DFT results

## body-centered cubic strontium
GGA-PBEsol results
mass density: 2.840 g/cm^3
nearest-neighbor distance averaged over all atoms: 4.052 Å
a-axis length: 4.679 Å
mean bond length between the Sr site and its 8 nearest neighbours: 4.052 Å
measured: density = 2.52 g/cm³ (γ, bcc, high-temperature phase, actual measurement temperature unclear), a = 4.85 Å (γ, cI2)

## ordered Sn0.625Si0.375 (P-43m, No. 215)
GGA-PBEsol results
mass density: 4.887 g/cm^3
nearest-neighbor distance averaged over all atoms: 2.638 Å
a-axis length: 6.130 Å
mean interatomic distance between tin and its 4 nearest neighbouring atoms: 2.677 Å
mean interatomic distance between silicon and its 4 nearest neighbouring atoms: 2.621 Å

## TiHfCO (P4/mmm, No. 123)
GGA-PBEsol results
mass density: 9.823 g/cm^3
nearest-neighbor distance averaged over all atoms: 2.191 Å
a-axis length: 3.099 Å
cell parameter along the c axis: 4.477 Å
mean bond length between the O site and its 6 nearest neighbours: 2.207 Å

## LiNbO3-type lithium osmate (R3c, No. 161)
GGA-PBEsol results
mass density: 8.365 g/cm^3
nearest-neighbor distance averaged over all atoms: 1.927 Å
a-axis length: 5.045 Å
cell parameter along the c axis: 13.25 Å
mean bond length between the Os site and its 6 nearest neighbours: 1.946 Å
measured: a = 5.046, c = 13.239 Å (10 K, neutron powder diffraction)

## Mo2TaWN2 (P4mm, No. 99)
r²SCAN results
mass density: 13.34 g/cm^3
nearest-neighbor distance averaged over all atoms: 2.165 Å
a-axis length: 3.058 Å
cell parameter along the c axis: 7.783 Å
mean first-shell distance at the Mo site: 2.153 Å

## Al3P2N (Cmc21, No. 36)
GGA-PBEsol results
mass density: 2.660 g/cm^3
nearest-neighbor distance averaged over all atoms: 2.067 Å
a-axis length: 10.88 Å
b-axis length: 6.203 Å
cell parameter along the c axis: 5.805 Å
mean interatomic distance between nitrogen and its 4 nearest neighbouring atoms: 1.926 Å

## half-Heusler TiNiSi, +2.4% uniaxial strain along [001]
GGA-PBEsol results
mass density: 5.275 g/cm^3
nearest-neighbor distance averaged over all atoms: 2.397 Å
minimum first-shell distance around Ni: 2.397 Å
first-shell Ni bond distance (max.): 2.397 Å
mean strain normal to the load axis: -0.651 %

## CaSn (Cmcm, No. 63)
GGA-PBEsol results
mass density: 4.494 g/cm^3
nearest-neighbor distance averaged over all atoms: 3.062 Å
a-axis length: 4.740 Å
b-axis length: 11.44 Å
cell parameter along the c axis: 4.327 Å
mean bond length between the Ca site and its 15 nearest neighbours: 3.731 Å
measured: a = 4.81, b = 11.54, c = 4.35 Å (base-centered orthorhombic Cmcm, single crystal, single-crystal X-ray diffraction, on the paper's own axes)

## NbW (Pm-3m, No. 221)
GGA-PBEsol results
mass density: 13.95 g/cm^3
nearest-neighbor distance averaged over all atoms: 2.776 Å
mean interatomic distance between niobium and its 8 nearest neighbouring atoms: 2.776 Å
mean interatomic distance between tungsten and its 8 nearest neighbouring atoms: 2.776 Å

## zinc-blende InP (F-43m), -1% biaxial strain in the (110) plane
GGA-PBEsol results
mass density: 4.821 g/cm^3
nearest-neighbor distance averaged over all atoms: 2.532 Å
minimum first-shell distance around P: 2.532 Å
first-shell P bond distance (max.): 2.541 Å
εzz (z normal to the (110) plane): 0.737 %
measured: unstrained InP (cubic, F-43m): density = 4.79 g/cm³

## ringwoodite (dimagnesium silicate), +1.6% biaxial strain in the (001) plane
GGA-PBEsol results
mass density: 3.474 g/cm^3
nearest-neighbor distance averaged over all atoms: 1.786 Å
minimum first-shell distance around O: 1.680 Å
first-shell O bond distance (max.): 1.680 Å
εzz (z normal to the (001) plane): -1.078 %
measured: unstrained Mg2SiO4 (ringwoodite, Fd-3m): density = 3.56 g/cm³

## delafossite InCuO2 (R-3m)
GGA-PBEsol results
mass density: 6.380 g/cm^3
nearest-neighbor distance averaged over all atoms: 1.915 Å
a-axis length: 3.310 Å
cell parameter along the c axis: 17.31 Å
mean bond length between the In site and its 6 nearest neighbours: 2.186 Å
measured: a = 3.292, c = 17.388 Å (delafossite)

## Nb3In (Pm-3n)
GGA-PBEsol results
mass density: 8.969 g/cm^3
nearest-neighbor distance averaged over all atoms: 2.709 Å
a-axis length: 5.262 Å
mean bond length between the In site and its 12 nearest neighbours: 2.942 Å
measured: a = 5.303 Å (A15)

## Zr3NbN4 (Pm-3m, No. 221)
GGA-PBEsol results
mass density: 7.657 g/cm^3
nearest-neighbor distance averaged over all atoms: 2.254 Å
a-axis length: 4.509 Å
mean bond length between the Zr site and its 6 nearest neighbours: 2.254 Å

## IrRhAl2 (P4/mmm), 2 + 2 superlattice
GGA-PBEsol results
mass density: 10.95 g/cm^3
nearest-neighbor distance averaged over all atoms: 2.576 Å
a-axis length: 2.979 Å
cell parameter along the c axis: 11.93 Å
mean interatomic distance between iridium and its 8 nearest neighbouring atoms: 2.591 Å
mean interatomic distance between rhodium and its 8 nearest neighbouring atoms: 2.571 Å

## VNbCN (P3m1, No. 156)
GGA-PBEsol results
mass density: 7.310 g/cm^3
nearest-neighbor distance averaged over all atoms: 2.102 Å
a-axis length: 2.921 Å
cell parameter along the c axis: 5.221 Å
mean bond length between the V site and its 6 nearest neighbours: 2.086 Å

## TiWN2 (P-6m2, No. 187)
GGA-PBEsol results
mass density: 11.04 g/cm^3
nearest-neighbor distance averaged over all atoms: 2.142 Å
a-axis length: 2.846 Å
cell parameter along the c axis: 5.570 Å
mean bond length between the W site and its 6 nearest neighbours: 2.130 Å

## beta-hafnium metal
GGA-PBEsol results
mass density: 13.96 g/cm^3
nearest-neighbor distance averaged over all atoms: 3.022 Å
a-axis length: 3.489 Å
min. NN distance for Hf: 3.022 Å
measured: density = 12.61 g/cm³ (bcc, 2273 K), a = 3.615 Å (β, A2 (bcc), high-temperature phase)

## CaAl2Si2 (P-3m1, No. 164)
GGA-PBEsol results
mass density: 2.422 g/cm^3
nearest-neighbor distance averaged over all atoms: 2.600 Å
a-axis length: 4.130 Å
cell parameter along the c axis: 6.972 Å
mean bond length between the Ca site and its 6 nearest neighbours: 2.998 Å
measured: a = 4.13, c = 7.145 Å (diffraction)

## Ta2RhCu (I4/mmm)
GGA-PBEsol results
mass density: 14.68 g/cm^3
nearest-neighbor distance averaged over all atoms: 2.754 Å
a-axis length: 3.894 Å
cell parameter along the c axis: 7.881 Å
mean bond length between the Rh site and its 12 nearest neighbours: 2.765 Å

## Nb2CGa MAX phase
GGA-PBEsol results
mass density: 7.832 g/cm^3
nearest-neighbor distance averaged over all atoms: 2.329 Å
a-axis length: 3.119 Å
cell parameter along the c axis: 13.46 Å
mean bond length between the Ga site and its 6 nearest neighbours: 2.810 Å
measured: density = 7.73 g/cm³, a = 3.13 Å (H phase (Cr2AlC type))

## TcSi (P213)
GGA-PBEsol results
mass density: 7.916 g/cm^3
nearest-neighbor distance averaged over all atoms: 2.380 Å
a-axis length: 4.728 Å
mean bond length between the Tc site and its 13 nearest neighbours: 2.705 Å
measured: density = 7.848 g/cm³ (X-ray), a = 4.755 Å (FeSi type)

## SrGaGeH (P3m1, No. 156)
GGA-PBEsol results
mass density: 5.161 g/cm^3
nearest-neighbor distance averaged over all atoms: 2.110 Å
a-axis length: 4.202 Å
cell parameter along the c axis: 4.860 Å
mean bond length between the Sr site and its 3 nearest neighbours: 2.460 Å

## ordered Ga0.5Sc0.25In0.25N (P4mm, No. 99)
r²SCAN results
mass density: 6.767 g/cm^3
nearest-neighbor distance averaged over all atoms: 2.069 Å
a-axis length: 3.167 Å
cell parameter along the c axis: 8.688 Å
mean bond length between the Ga site and its 6 nearest neighbours: 2.178 Å

## SrPb3Te4 (Pm-3m)
GGA-PBEsol results
mass density: 7.402 g/cm^3
nearest-neighbor distance averaged over all atoms: 3.246 Å
a-axis length: 6.492 Å
mean interatomic distance between strontium and its 6 nearest neighbouring atoms: 3.246 Å
mean interatomic distance between lead and its 6 nearest neighbouring atoms: 3.246 Å

## In2AlN3 (P3m1, No. 156)
GGA-PBEsol results
mass density: 6.029 g/cm^3
nearest-neighbor distance averaged over all atoms: 2.015 Å
a-axis length: 3.372 Å
cell parameter along the c axis: 8.354 Å
mean bond length between the In site and its 4 nearest neighbours: 2.124 Å

## TiTaGe2 (Pmmm, No. 47)
GGA-PBEsol results
mass density: 9.798 g/cm^3
nearest-neighbor distance averaged over all atoms: 2.755 Å
a-axis length: 3.350 Å
b-axis length: 3.371 Å
cell parameter along the c axis: 5.614 Å
mean bond length between the Ge site and its 12 nearest neighbours: 2.866 Å

## In3PSb2 (Imm2)
GGA-PBEsol results
mass density: 5.478 g/cm^3
nearest-neighbor distance averaged over all atoms: 2.643 Å
a-axis length: 4.458 Å
b-axis length: 13.38 Å
cell parameter along the c axis: 6.290 Å
mean bond length between the In site and its 4 nearest neighbours: 2.733 Å

## AlB2-type zirconium boride
GGA-PBEsol results
mass density: 6.199 g/cm^3
nearest-neighbor distance averaged over all atoms: 2.057 Å
a-axis length: 3.155 Å
cell parameter along the c axis: 3.507 Å
mean bond length between the Zr site and its 12 nearest neighbours: 2.528 Å
measured: density = 6.2 g/cm³, a = 3.156, c = 3.537 Å (hexagonal)

## Sr2PdSe3 (Immm, No. 71)
r²SCAN results
mass density: 5.267 g/cm^3
nearest-neighbor distance averaged over all atoms: 2.694 Å
a-axis length: 4.197 Å
b-axis length: 4.908 Å
cell parameter along the c axis: 15.87 Å
mean first-shell distance at the Se site: 2.485 Å

## HfAu2In (Fm-3m, No. 225)
GGA-PBEsol results
mass density: 15.28 g/cm^3
nearest-neighbor distance averaged over all atoms: 2.895 Å
a-axis length: 6.685 Å
mean bond length between the Au site and its 8 nearest neighbours: 2.895 Å
measured: a = 6.514 Å (Cu2AlMn type, major phase of a two-phase alloy; Heusler ordering not confirmed, X-ray powder diffraction)

## ordered Sn0.375Si0.625 (P-43m, No. 215)
GGA-PBEsol results
mass density: 4.119 g/cm^3
nearest-neighbor distance averaged over all atoms: 2.468 Å
a-axis length: 5.850 Å
mean interatomic distance between tin and its 4 nearest neighbouring atoms: 2.580 Å
mean interatomic distance between silicon and its 4 nearest neighbouring atoms: 2.508 Å